First-principles data

Formula	Space group	System	measured	Method	Remark	Result
cubic ZrPtGe	F-43m	-	-	GW (G₀W₀@PBE)	-	calculated lowest direct band-gap energy E<sub>dir</sub> 2.175 eV
MnFeGa2F10	C2/m	-	-	LDA	doubtful: it includes the strain energy of another functional's geometry	ΔH<sub>f</sub> -2.60 eV atom⁻¹
monoclinic SnWSe<sub>4</sub>	P2/m	-	-	optB88-vdW	-	DOS near E<sub>F</sub> (about ±0.2 eV) 0.343 states/eV per atom
stannous selenide	-	ultrathin sheet	-	HSEsol	-	VBM depth below vacuum 4.69 eV
TaNbS5	Amm2	at 1.5 GPa	-	PBE	-	longest S–X distance (X = first-shell neighbor) 2.550 Å; volumetric change -2.047 %
stishovite (silicon(IV) oxide)	P4<sub>2</sub>/mnm	-	-	WC	-	relative total energy (C2221 phase taken as zero) -27.92 meV per atom
tetragonal LiMnAs	P4/nmm	-	ordered moment 3.72 μB (tetragonal, antiferromagnetic, for Mn, 1.6 K, neutron powder diffraction)	PBE	-	largest single-site spin moment (m<sub>max</sub>) 3.922 μ_B
tetragonal Ga<sub>2</sub>S<sub>2</sub>Te	I4/mmm	on the lattice of In2S2Te	-	PBE	-	DOS near E<sub>F</sub> (about ±0.2 eV) 0.837 states/eV per atom
monoclinic HfTi<sub>3</sub>O<sub>8</sub>	Cm	-	-	SevenNet-l3i5+D3(BJ) (machine-learned potential)	-	V/N 12.7 Å³/atom
orthorhombic diindium trioxide	Pbcn	-	In2O3 (Ia-3): band gap 2.62 eV (single crystal, indirect forbidden transition, optical absorption)	RPBE	-	calculated energy gap 1.06 eV
Ti3Mo3Co7	R3m	-1.5% biaxial strain in the (11-20) plane	-	r2SCAN+rVV10	-	V/N 12.1 Å³/atom
GeBi<sub>2</sub>Te<sub>4</sub>	-	ultrathin sheet	-	PBE	-	a-axis length 4.336 Å; average nearest-neighbor distance 3.037 Å; separation of the outermost nuclei along the surface normal 11.33 Å; shortest Te–neighbor distance in the first coordination shell 2.856 Å; longest Te–X distance (X = first-shell neighbor) 3.330 Å
monoclinic ScInN<sub>2</sub>	P2/m	-	-	PBEsol	-	harmonic average of the effective mass of holes over crystal directions 0.587 m₀
hexagonal ScGaO<sub>3</sub>	P6<sub>3</sub>/mmc	+1% uniaxial strain along [0001]	-	PBEsol	-	average strain perpendicular to the loading direction -0.304 %
tetragonal WSiO<sub>4</sub>	P4/mmm	at 5 GPa	-	RPBE	-	DOS near E<sub>F</sub> (about ±0.2 eV) 0.557 states/eV per atom
hexagonal Pd<sub>3</sub>Ni<sub>3</sub>GeSi<sub>2</sub>	P-6	-3% biaxial strain in the (0001) plane	-	WC	doubtful	ΔE vs. the undeformed cell 13.72 meV per atom
In7GaTeSe7	P3m1	+1.8% shear strain between [11-20] and [0001]	-	PBE+D3(BJ)	-	ΔE vs. the undeformed cell 0.305 meV per atom; stress in shear 0.185 GPa
rhombohedral Mn<sub>2</sub>Pt<sub>2</sub>SnSb	R3m	-	-	SCAN	-	DOS near E<sub>F</sub> (about ±0.2 eV) 0.417 states/eV per atom; spin polarization ratio near the Fermi energy -6.20 %; largest single-site spin moment (m<sub>max</sub>) 4.046 μ_B
titanium(III) bromide	-	ultrathin sheet, +1.5% biaxial strain in its plane	-	PBEsol	-	net spin moment 0.25 μB per atom
rhombohedral Hf<sub>2</sub>Nb<sub>2</sub>MoC<sub>5</sub>	R-3m	-	-	PBEsol	-	DOS near E<sub>F</sub> (about ±0.2 eV) 0.324 states/eV per atom
monoclinic Co<sub>2</sub>PdNiGe<sub>4</sub>	Pm	+0.75% biaxial strain in the (001) plane	-	PET-MAD-S 1.6 (machine-learned potential)	-	V/N 13.9 Å³/atom
tetragonal Cr<sub>2</sub>As	P4/nmm	-	a = 3.6, c = 6.34 Å (Cu2Sb type), density 7.04 g/cm³	LDA	-	a-axis length 3.458 Å; length of lattice vector c 6.191 Å; crystallographic density D<sub>x</sub> 8.026 g/cm³; average nearest-neighbor distance 2.405 Å; shortest Cr–neighbor distance in the first coordination shell 2.385 Å; longest Cr–X distance (X = first-shell neighbor) 2.664 Å
tetragonal MgZnSi<sub>2</sub>As<sub>4</sub>	I-4	-1.2% uniaxial strain along [110]	-	HSE06@PBE	-	calculated lowest direct band-gap energy E<sub>dir</sub> 1.872 eV
tetragonal BaSr<sub>2</sub>Nb<sub>3</sub>O<sub>9</sub>	P4/mmm	-	-	SevenNet-0 (machine-learned potential)	-	elastic tensor component C<sub>44</sub> 51.93 GPa; Hill-averaged Poisson ratio 0.320; polycrystalline longitudinal sound velocity 6.699 km s⁻¹; polycrystalline transverse sound velocity 3.444 km s⁻¹; Debye temperature (elastic) 477.7 K